We ran GGA-PBEsol on Ga3As2Sb (Imm2) (+0.75% biaxial strain in the (001) plane) (remark: doubtful: the gap is so narrow that the bands may be crossed or inverted) and found that its calculated smallest direct gap is 0.029 eV. When SnZn2GeO6 (R3) is calculated with GGA-PBEsol, the calculated smallest direct gap is 1.419 eV. When SICl (R-3) is calculated with PBE0@PBE, the calculated smallest direct gap is 2.803 eV. When hexagonal-diamond germanium is calculated with r²SCANh, the calculated smallest direct gap is 0.495 eV. We ran TPSS on In2PAs (P-4m2) (at 4 GPa) and found that its calculated smallest direct gap is 0.410 eV. Experiment gives Al2GaN3 (alloy, P63mc) a band gap of 4.87 eV (film, optical transmittance and reflectance). We ran PBE0@PBE on Al2GaN3 (P3m1) ((0001)-plane biaxial strain: -0.5%) and found that its calculated smallest direct gap is 4.993 eV. We ran GGA-PBE on TiHfSrBaO6 (Pmmm) (ε_[001] = -0.75%, uniaxial) and found that its calculated smallest direct gap is 2.421 eV. Experimentally, InP (P63mc) has a band gap of 1.42 eV (nanostructure, 300 K, photoluminescence). When InP (P63mc) (on the lattice of InAs) is calculated with r²SCAN, the calculated smallest direct gap is 0.508 eV. As measured, InGaO3 (β-Ga2O3 type, C2/m) has a band gap of 3.3 eV (approximate). We ran GGA-PBEsol on InGaO3 (R3m) and found that its calculated smallest direct gap is 0.733 eV. We ran HSE06@PBE on InAlGa2Y2N6 (P1) (ε_[001] = -1.5%, uniaxial) and found that its calculated smallest direct gap is 3.687 eV. We ran r²SCAN+rVV10 on GaScY2N4 (R3m) (keeping the Y2ScInN4 lattice) and found that its calculated smallest direct gap is 1.839 eV. We ran GFN1-xTB (tight binding) on SnSi7 (R3m) (+2% biaxial strain in the (0001) plane, other dimensions held) and found that its calculated smallest direct gap is 0.643 eV.